First-principles data

PBEsol run on BeZn4S5 in R3m finished: theoretical band gap = 2.42 eV
PBEsol run on RbTlZn2Bi2 in P-3m1 finished: theoretical band gap = 0.00 eV
TASK run on C4H6N2O4 in P-1 finished: theoretical band gap = 3.79 eV
r2SCAN run on NiRu7 in P-6m2, -1% biaxial strain in the (10-10) plane finished: theoretical band gap = 0.00 eV
HSE06 run on β1-Ni3Si, ε_biax = +2% in the (110) plane finished: theoretical band gap = 0.00 eV; vs observed: unstrained Ni3Si (Pm-3m): band gap 0 eV (metallic, no gap)
HISS run on RhPt5Ru4 in P4/mmm finished: theoretical band gap = 0.00 eV
PBEsol run on Mg3Sc2O6 in R3m, on the lattice of Mg3Ga2O6 finished: theoretical band gap = 2.54 eV
HSE06 run on VNbTaO6 in P42nm, spins ferromagnetic finished: theoretical band gap = 0.86 eV
HSE06 run on BeP2 in P21/c, at p = 2.5 GPa finished: theoretical band gap = 1.73 eV
r2SCAN+D3(BJ) run on O in P41212, at p = 6 GPa finished: theoretical band gap = 0.75 eV
rVV10 run on C7H4Br2O in P21 finished: theoretical band gap = 2.19 eV
PBEsol run on Ta3Pd2 in I4/mmm, ε_biax = -3% in the (100) plane finished: theoretical band gap = 0.00 eV
PBEsol+SOC run on MnTeS2 in R-3m finished: theoretical band gap = 0.00 eV
HSE06 run on WGaCl6 in F-43m finished: theoretical band gap = 0.00 eV
HSE06 run on MoRu3Ni2 in Amm2, +1% uniaxial strain parallel to [100] finished: theoretical band gap = 0.00 eV
PBEsol run on CrFeIr2 in Pmmm finished: theoretical band gap = 0.00 eV
HSE06@PBE run on Pb4Bi4Se5Te5 in Pm, ε_biax = +2.4% in the (001) plane finished: theoretical band gap = 0.87 eV
TPSSh run on K2GeCl6 in I4/m finished: theoretical band gap = 3.06 eV
HSE06+D3 run on GeH3Cl in Cmc21, at 4 GPa finished: theoretical band gap = 5.90 eV
DD-RSH-CAM run on Ba3V2O8 in R-3m, +1% uniaxial strain parallel to [1-100] finished: theoretical band gap = 7.07 eV; vs observed: unstrained Ba3V2O8 (R-3m): band gap 3.8 eV (powder, diffuse reflectance)
TPSSh run on CuMnO2 in P-1, +2% uniaxial strain parallel to [100] finished: theoretical band gap = 1.58 eV
PBEsol run on Ca3Au2AgIn3 in P-62m finished: theoretical band gap = 0.00 eV
LDA run on CuRu4Ni3 in P2/m finished: theoretical band gap = 0.00 eV
r2SCAN+SOC run on TaNbSn4 in I422 finished: theoretical band gap = 0.00 eV
HSE06 run on WPtNi2Al4 in R3m, +1.5% uniaxial strain parallel to [11-20] finished: theoretical band gap = 0.00 eV
HISS run on NbS2 in P63/mmc, started as P63/mmc finished: theoretical band gap = 0.00 eV; vs observed: NbS2 (phase not stated): band gap 0 eV (a metal, no gap)
HSEsol run on In3GaTa4O16 in C2 finished: theoretical band gap = 5.15 eV
mTASK run on 3R-CuAlO2 finished: theoretical band gap = 2.65 eV
r2SCAN+D3(BJ)-ATM run on Sc3TiSn2N2 in P3m1, ε_biax = -1.6% in the (0001) plane finished: theoretical band gap = 0.00 eV
PBEsol+DMFT run on TiCoSi in Pnma, at p = 4 GPa finished: theoretical band gap = 0.00 eV
LDA run on m-ZrO2 finished: theoretical band gap = 3.54 eV; vs observed: band gap 5.5 eV
revPBE0 run on Ge3SeTe2 in Pmmn finished: theoretical band gap = 1.20 eV